PBE+SOC predicts that L12 TiRh₃ has a V/N of 14.2 Å3/atom. Measurements on TiRh3 (Pm-3m) find a volume of 13.96 Å³/atom (diffraction).

SCAN gives the magnesium lead selenide MgPbSe₂ (P4/mmm, tetragonal) a V/N of 25.4 Å3/atom.

LDA predicts that the hafnium titanium carbide HfTiC (R3m, rhombohedral) has a V/N of 14.0 Å3/atom.

rigid-ion Morse (force field) predicts that the magnesium zinc oxide MgZn₂O₃ (I4̄m2, tetragonal) has a V/N of 11.8 Å3/atom.

PBEsol predicts that hcp La (P6₃/mmc, hexagonal) has a V/N of 34.5 Å3/atom. Measurements on La (Fm-3m) find a volume of 37.30 Å³/atom (diffraction).

PET-MAD-S 1.6 (machine-learned potential) predicts that zinc-blende ZnS (F-43m) (-1% uniaxial strain along [111]) has a V/N of 19.5 Å3/atom. Measurements on unstrained ZnS (F-43m) find a volume of 20.51 Å³/atom (diffraction).

PET-OMAD-S (machine-learned potential) predicts that RbO₃Br (R3m, rhombohedral) (+0.5% biaxial strain in the (0001) plane) has a V/N of 17.9 Å3/atom.

optB88-vdW gives AgCl (P63mc) a V/N of 27.3 Å3/atom. When AgCl (Fm-3m) is measured, the volume is 21.33 Å³/atom (diffraction).

PET-OMAD-S (machine-learned potential) gives B1 NaBr a V/N of 26.1 Å3/atom. When it is measured, the volume is 26.65 Å³/atom (305 K, diffraction).

PBEsol gives the tantalum vanadium tungsten carbide Ta₂VWC₂ (P3m1, trigonal) a V/N of 12.6 Å3/atom.

GFN1-xTB (tight binding) gives the gallium aluminum phosphide GaAlP₂ (P3m1, trigonal) a V/N of 21.9 Å3/atom.

PET-OMat-S (machine-learned potential) gives C54 TiSi2 (Fddd) (+0.75% uniaxial strain along [010]) a V/N of 14.2 Å3/atom. In experiments on unstrained TiSi2 (Fddd), the volume is 14.14 Å³/atom (diffraction).

LDA predicts that MoSeTe (R3m, rhombohedral) has a V/N of 21.5 Å3/atom.

Vashishta (force field) predicts that 2H-SiC (+2.4% uniaxial strain along [0001]) has a V/N of 10.3 Å3/atom. In experiments on unstrained SiC (P63mc), the volume is 10.34 Å³/atom (diffraction).

PET-MAD-S 1.6 (machine-learned potential) predicts that LiNbO2 (P63/mmc) (-1.5% biaxial strain in the (0001) plane) has a V/N of 9.3 Å3/atom. Measurements on unstrained LiNbO2 (P63/mmc) find a volume of 9.66 Å³/atom (diffraction).

PBE gives the rubidium potassium iodide RbK₃I₄ (Pm3̄m, cubic) a V/N of 48.2 Å3/atom.

r²SCAN gives HfIr3 (Pm-3m) a V/N of 15.3 Å3/atom. As measured, HfIr3 (Pm-3m) has a volume of 15.13 Å³/atom (diffraction).

CHGNet 0.3.0 (machine-learned potential) gives WC-type NbN (P6̄m2, hexagonal) a V/N of 11.1 Å3/atom. Measurements on it find a volume of 10.44 Å³/atom (diffraction).

PBEsol gives CsK2Sb (Fm-3m) (at 6 GPa) a V/N of 30.6 Å3/atom.

GFN1-xTB (tight binding) gives α-Ti (-1.2% biaxial strain in the (0001) plane) a V/N of 18.0 Å3/atom. As measured, unstrained Ti (P63/mmc) has a volume of 17.66 Å³/atom (diffraction).

PBEsol predicts that InW (Pm-3m) has a V/N of 17.6 Å3/atom.

PBE gives rock-salt CdO (at 8 GPa) a V/N of 12.8 Å3/atom. Measurements on CdO (Fm-3m) at ambient pressure find a volume of 12.95 Å³/atom (diffraction).

PW91 gives cubic ZnSe (+0.75% biaxial strain in the (001) plane) a V/N of 23.7 Å3/atom. Experimentally, unstrained ZnSe (F-43m) has a volume of 22.76 Å³/atom (diffraction).

PBEsol gives the calcium zinc phosphide CaZn₂P₂ (P3̄m1, trigonal) a V/N of 18.5 Å3/atom. Experiment gives it a volume of 19.31 Å³/atom (diffraction).